RuAl2 (I4/mmm)
functional: r2SCAN
volume: 13.7 Å³ per atom

BaAu2P4 (Fddd), at p = 6 GPa
functional: HSE06
volume: 20.6 Å³ per atom
observed: BaAu2P4 (Fddd) at ambient pressure: volume 22.54 Å³/atom (293 K, diffraction)